[r2SCAN] ordered Ga0.75Al0.25P0.5Sb0.5 (P3m1), under uniaxial strain of +2% in the [11-20] direction: DOS within ~0.2 eV of EF = 0.023 states/eV per atom, ΔE vs. the undeformed cell = 3.025 meV/atom, uniaxial stress σ (positive in tension) = 1.958 GPa
[r2SCAN] RbAsS2 (Cc) (remark: doubtful): orientationally averaged effective hole mass (harmonic average) = 2.127 m_e
[PBEsol] ordered In0.2Al0.8P (R3m): formation energy per atom = -0.49 eV/atom
[HSE03] L10 NiFe (P4/mmm) (remark: doubtful: it relaxed to a cell whose proportions differ from the given one's by over 8%): mean atomic volume = 11.9 Å³ per atom [measured: volume 11.49 Å³/atom (diffraction)]
[LDA] YGaAl3N5 (Imm2), +0.5% (100) biaxial strain: ΔE vs. the undeformed cell = 0.654 meV/atom, direction-averaged in-plane stress σip (positive for tension) = 1.921 GPa
[LDA] wurtzite zinc telluride (P6_3mc), pressurized to 1 GPa: calculated lowest direct bandgap = 1.455 eV [measured: ZnTe (P63mc): band gap 2.3 eV (nanostructure, micro-photoluminescence of single nanowires at room temperature)]
[AM05] YAlSbAsO8 (I-4m2): calculated lowest direct bandgap = 1.421 eV
[PBEsol] zinc diarsenide (ZnAs2) (Pna2_1): lowest optical phonon frequency at Γ (imaginary shown as negative) = 54.07 cm-1